Within MACE-MPA-0 (machine-learned potential), RbCu$_{3}$SSe (P3m1, #156) is found to have a lowest optical phonon at the zone centre (negative if imaginary) of 58.37 cm⁻¹.
Within HSE06+BSE, β-BeO is found to have a binding energy of the lowest direct exciton of 0.753 eV, an energy of the lowest bright exciton of 8.495 eV and a refractive index at 589 nm with excitons of 1.742. Measurements on BeO (hexagonal, P63mc) find a refractive index of 1.72 (at 589 nm). Measurements on BeO (wurtzite, P63mc) find an exciton binding energy of 175 meV.
chalcopyrite CdGeP$_{2}$ (-3% biaxial strain parallel to (110)) was studied in LDA, where its lowest optical phonon at the zone centre (negative if imaginary) equals 53.20 cm⁻¹.
GeS$_{2}$ (Fdd2, #43) ([001], [010] shear strain component = +1.5%) was studied in r2SCAN, where its mean distance to the nearest neighbour equals 2.226 Å, its shortest distance from S to its first shell of neighbours equals 2.222 Å and its longest distance from S to its first shell of neighbours equals 2.232 Å.
SrCuPtSn$_{2}$ (I-4m2, #119) was studied in HSE06 (remark: without LO-TO splitting), where its highest zone-center phonon frequency equals 179 cm-1.
Within HSE06, ZrSi (Fm-3m, #225) is found to have a density of states within about 0.2 eV of the Fermi level of 0.179 states/eV per atom and a mean Fermi velocity of 5.374 10⁵ m/s.
Within r2SCAN, Ni$_{2}$Al (Cmc2$_{1}$, #36) (at a pressure of 5 GPa) is found to have a volume of 11.3 Å³/atom.
CsClF$_{6}$ (R-3m, #166) was studied in HSE06, where its elastic constant C33 equals 15.87 GPa, its elastic constant C44 equals 4.54 GPa, its Poisson's ratio (Hill average) equals 0.312, its longitudinal speed of sound in a polycrystal equals 2.186 km/s, its transverse speed of sound in a polycrystal equals 1.142 km/s and its elastic Debye temperature equals 142.0 K.
ZnGa2STe2Se (P1) (-0.8% biaxial strain in the (100) plane) was studied in PET-MAD-S 1.6 (machine-learned potential), where its volume equals 26.5 Å³/atom.
Within r2SCAN, AlHfPd$_{2}$ (P4/mmm, #123) is found to have a resistivity times mean free path, ρλ (in the basal plane) of 6.546 10⁻¹⁶ Ω m² and a resistivity times mean free path, ρλ (along c) of 15.09 10⁻¹⁶ Ω m².
Within PBEsol, Ni$_{2}$CuMg$_{3}$ (P-3m1, #164) is found to have an elastic constant C33 of 189.5 GPa, an elastic constant C44 of 32.17 GPa, a Poisson's ratio (Hill average) of 0.325, a longitudinal speed of sound in a polycrystal of 5.261 km/s, a transverse speed of sound in a polycrystal of 2.678 km/s and an elastic Debye temperature of 370.0 K.
Within HISS, KBrCl2 (R-3m) is found to have a lowest optical phonon at the zone centre (negative if imaginary) of 43.60 cm⁻¹.
NaZr2AsTe2 (R-3m) was studied in PBEsol, where its bulk modulus equals 56 GPa.
ScPd$_{2}$Ga (P6$_{3}$/mmc, #194) was studied in r²SCAN+D3(BJ)-ATM, where its volume equals 16.8 Å³/atom. As measured, ScPd2Ga (Fm-3m) has a volume of 15.97 Å³/atom (diffraction).
Ta4GeSi (I422) was studied in PBEsol, where its resistivity times mean free path, ρλ (in the basal plane) equals 18.85 10⁻¹⁶ Ω m², its resistivity times mean free path, ρλ (along c) equals 14.38 10⁻¹⁶ Ω m², its Poisson's ratio (Hill average) equals 0.292, its longitudinal speed of sound in a polycrystal equals 5.079 km/s, its transverse speed of sound in a polycrystal equals 2.752 km/s and its elastic Debye temperature equals 361.7 K.
Within PET-OMAD-S+D3(BJ) (machine-learned potential), Zn7S6Se (R3m) is found to have a shear modulus (Hill average) of 32.35 GPa, a Young's modulus (Hill average) of 85.42 GPa, an elastic constant C11 of 131.9 GPa, an elastic constant C12 of 57.09 GPa, an elastic constant C13 of 48.38 GPa and an elastic constant C33 of 141.2 GPa.
Within PBEsol, Ca$_{2}$AgAu$_{5}$Ga$_{4}$ (Immm, #71) is found to have a volume of 19.0 Å³/atom.
InGa$_{5}$N$_{6}$ (P31m, #157) was studied in LDA, where its volume equals 11.7 Å³/atom.
Within PBEsol, CdSn2Se3 (P-3m1) is found to have a formation energy of -0.44 eV/atom.
Within MACE-MPA-0 (machine-learned potential), LiBa2NbO6 (Fm-3m) (remark: without LO-TO splitting) is found to have a highest zone-center phonon frequency of 666 cm-1.
Within N12, CsRb$_{3}$Te$_{2}$ (P-4m2, #115) is found to have a volume of 54.0 Å³/atom.
Within HSE06, Ti$_{2}$NbPd (Fm-3m, #225) is found to have a density of states within about 0.2 eV of the Fermi level of 0.895 states/eV per atom, a mean Fermi velocity of 3.305 10⁵ m/s, a shear modulus (Hill average) of 54.43 GPa, a Young's modulus (Hill average) of 146.8 GPa, an elastic constant C11 of 287.3 GPa and an elastic constant C12 of 97.92 GPa.
InSbS$_{3}$ (Cmc2$_{1}$, #36) was studied in rev-vdW-DF2, where its hole mass (harmonic mean over directions) equals 0.559 m_e.
Cd$_{2}$Hg$_{2}$STe$_{3}$ (P3m1, #156) was studied in HSE06, where its volume equals 32.9 Å³/atom.
SrAlGaGe$_{2}$O$_{8}$ (P3, #143) was studied in HSE06, where its calculated band gap equals 5.26 eV.
Nb$_{4}$Mn (I4/m, #87) was studied in r2SCAN, where its lattice constant a equals 7.216 Å, its lattice constant c equals 3.176 Å, its density equals 8.565 g/cm³, its mean distance to the nearest neighbour equals 2.706 Å, its shortest distance from Nb to its first shell of neighbours equals 2.706 Å and its longest distance from Nb to its first shell of neighbours equals 3.341 Å.
BaCaSe$_{2}$ (R-3m, #166) (at the lattice parameters of BaCaTe$_{2}$) was studied in r2SCAN, where its mean distance to the nearest neighbour equals 3.316 Å and its mean distance from the Se site to its 6 nearest neighbours equals 3.366 Å.
Within HSE06, ZnCdSSe (Cm, #8) is found to have a density of 4.939 g/cm³, a mean distance to the nearest neighbour of 2.437 Å, a lattice constant a of 15.18 Å, a lattice constant b of 4.071 Å, a lattice constant c of 7.112 Å and a β of the conventional cell of 117.9 °.
AlGaP2O8 (C2) was studied in GAM, where its mean electronic relative permittivity equals 2.314 and its long-wavelength refractive index (mean over directions) equals 1.521.
AgPt3 (Pmmm) was studied in r2SCAN, where its density equals 18.30 g/cm³, its mean distance to the nearest neighbour equals 2.743 Å, its lattice constant a equals 2.776 Å, its lattice constant b equals 4.061 Å, its lattice constant c equals 5.577 Å and its mean distance from the Ag site to its 12 nearest neighbours equals 2.826 Å.
Within PBEsol, LiTlZrF$_{6}$ (P312, #149) (under biaxial strain of +3% in the (0001) plane, other dimensions fixed) (remark: without LO-TO splitting) is found to have a highest zone-center phonon frequency of 557 cm-1.
NbPd (Pmma, #51) was studied in r2SCAN, where its calculated band gap equals 0.00 eV.